Calculated properties

crystal; space group; case; method; remark; result; measured
hexagonal Ge1 Nb1 Ti1; P-62m; -; DFT (PBEsol); -; "arithmetic mean of the Voigt and Reuss shear moduli 83.89 GPa; Young's modulus E in the Hill approximation 216.6 GPa; C11 277.9 GPa; C12 114.2 GPa; C13 132.2 GPa; C33 243.9 GPa"; -
tetragonal Cd1 Hg1 Te4 Zn2; P-42m; -; DFT (PBEsol); -; bulk modulus B 46 GPa; -
cubic Al2 Li1 Pd1; Fm-3m; -; HISS; -; "density of electronic states g(E) within roughly 0.2 eV on either side of the Fermi level 0.184 states/eV per atom; mean carrier speed at the Fermi energy 13.06 10⁵ m/s"; -
monoclinic N1 Nb2 Ta1; C2/m; -; DFT (PBEsol); -; "density of electronic states g(E) within roughly 0.2 eV on either side of the Fermi level 0.563 states/eV per atom; mean carrier speed at the Fermi energy 3.908 10⁵ m/s; arithmetic mean of the Voigt and Reuss shear moduli 92.30 GPa; Young's modulus E in the Hill approximation 245.2 GPa; Poisson's ratio (Hill) 0.328; polycrystalline longitudinal sound velocity 5.764 km/s"; -
rhombohedral Ni1 Pt1; R-3m; (10-10) plane strained biaxially by +1.5%; EAM (force field); -; lowest ω_opt(Γ) (< 0 if imaginary) 100.7 cm⁻¹; -
tetragonal K3 Na1 O2; P-4m2; -; hybrid DFT (HSE06); -; V/N 20 Å^3/atom; -
tetragonal Ga3 Si1 Sr1; I4mm; -; PBEsol+D3(BJ); -; V/N 19 Å^3/atom; -
tetragonal Au1 Zr3; P4/mmm; in the unit cell of Nb3Au; hybrid DFT (HSE06); -; computed energy band gap 0.0 eV; unstrained Au1 Zr3 (Pm-3n): band gap 0 eV (a metal, no gap)
monoclinic Bi1 Cs2 La1 Te4; P2/m; -; PBEsol+D3(BJ); -; computed energy band gap 1.5 eV; -
monoclinic B2 Ba1 Mg1 O6 Sr1; Cm; -; vdW-DF-C09; -; effective mass of electrons 0.48 m₀; -
orthorhombic Mo1 Nb1 Zr1; Imma; -; SevenNet-0 (machine-learned potential); -; lowest ω_opt(Γ) (< 0 if imaginary) 18.85 cm⁻¹; -
rhombohedral Ga1 In3 P3 Sb1; R3m; -; PET-OMat-S (machine-learned potential); without LO-TO splitting; highest Γ-point phonon frequency 332 cm⁻¹; -
trigonal Ag2 Co3 Ni3; P3m1; -; r²SCAN+rVV10; -; formation enthalpy 0.2 eV/atom; -
tetragonal Al1 H5 Rb2; P4/mmm; -; HLE16; -; hole effective mass (harmonic mean over directions) 1.509 m₀; -
Na; Im-3m; -0.75% biaxial strain in the (111) plane; hybrid DFT (HSE06); doubtful: the k-mesh, or the interpolation on it, may be too coarse; V/N 37 Å^3/atom; unstrained Na (Im-3m): volume 37.98 Å³/atom (78 K, diffraction)
rhombohedral Ni2 O6 Sb1 Sc1; R3; (11-20) plane strained biaxially by -1%; DFT (PBEsol); not the ground state; net magnetization 0.4 μB per atom; -
Al7P2As2Sb3; I-4m2; -; DFT (PBEsol); doubtful; "mean high-frequency relative permittivity 10.49; isotropic average of the lattice thermal conductivity tensor at 300 K 22.12 W/m-K; basal-plane (⊥ c) lattice thermal conductivity at T = 300 K 27.19 W/m-K; lattice thermal conductivity (κxx + κyy + κzz)/3 at 300 K with one isotope per element 22.36 W/m-K; long-wavelength index of refraction (isotropic average) 3.240"; -
rhombohedral Ba3 O4 Zn1; R-3c; -; r²SCAN+D4; -; V/N 18 Å^3/atom; -
cubic Pt4 Si3 Sn1 Ti4; P-43m; -; PET-OMAD-S (machine-learned potential); -; formation enthalpy -0.9 eV/atom; -
monoclinic Co2 Ni2 Ru1; C2/m; -; hybrid DFT (HSE06); doubtful: the cell isn't fully relaxed; net magnetization 1.5 μB per atom; -
tetragonal As2 Ir2 Rb1; I4/mmm; -; PET-MAD-S 1.6 (machine-learned potential); -; formation enthalpy -0.5 eV/atom; -
tetragonal Ba1 N4 Sn2 Sr1; I-4; uniaxial [110] strain of +1%; r²SCAN+rVV10; -; "strain-induced change in total energy 0.210 meV atom⁻¹; uniaxial stress σ (positive in tension) 0.394 GPa"; -
monoclinic S2 Se1 Si2; Cc; -; N12; without LO-TO splitting; highest Γ-point phonon frequency 587 cm⁻¹; -
trigonal Cl1 O6 Pt1 Rb1; P312; uniaxial [0001] strain of -0.5%; DFT (PBEsol); -; static dielectric constant ε0 9; -